Simulation summary

- Cd6SSe4Te (P3m1): Stillinger-Weber (force field) average volume per atom 28.1 Å^3/atom
- L12 scandium trialuminide (Pm-3m, #221), +1.5% biaxial strain in the (001) plane: DFT-PBE average volume per atom 17.7 Å^3/atom
- cuprite cuprous oxide: rigid-ion Morse (force field) average volume per atom 13.0 Å^3/atom; vs measured: volume 12.96 Å³/atom (diffraction)
- CoPd (Pm-3m): DFT-PBE average volume per atom 13.5 Å^3/atom
- Pb4ICl7 (Pm): r2SCAN+SOC average volume per atom 28.5 Å^3/atom
- KAlTi2O6 (Amm2, #38): MACE-MPA-0 (machine-learned potential) average volume per atom 16.8 Å^3/atom
- BaCu3O4 (Cmmm): PET-OMat-S (machine-learned potential) average volume per atom 15.5 Å^3/atom; vs measured: volume 14.97 Å³/atom (diffraction)
- orthorhombic zinc tin nitride (Pna21, #33): DFT (LDA) average volume per atom 13.1 Å^3/atom